NH4CN7 (P21): theory against experiment

Volume
- calculated, r2SCAN+rVV10: 9.53 Å³/atom
- experiment: 10.18 Å³/atom (200 K, diffraction)